Simulation summary

## K4RuN6O12 [R-3], neutral K vacancy (site 1 of 2), 46-atom cell
PBEsol results
calculated largest energy gap near the Fermi level: 2.296 eV
calculated E_LUMO − E_HOMO: 0.000 eV

## trigonal BaSr2MgSi2O8 [P-3m1], substitutional In on the Si site (InSi), substituted fraction x = 1/6
RS-DDH results
remark: doubtful
calculated largest energy gap near the Fermi level: 3.572 eV

## monoclinic TiPtS2Se2 [Pm], substitutional I on the Se site (ISe) (next to 1 Pt and 2 Ti), substituted fraction x = 1/8
r2SCAN+rVV10 results
calculated largest energy gap near the Fermi level: 0.320 eV
calculated E_LUMO − E_HOMO: 0.000 eV

## orthorhombic LaGaO3 [Pnma], Ge substituting for O (site 1 of 2), 1 in 24
B1WC results
calculated largest energy gap near the Fermi level: 2.895 eV
calculated E_LUMO − E_HOMO: 2.895 eV
observed: undoped LaGaO3 (Pnma): band gap = 4.4 eV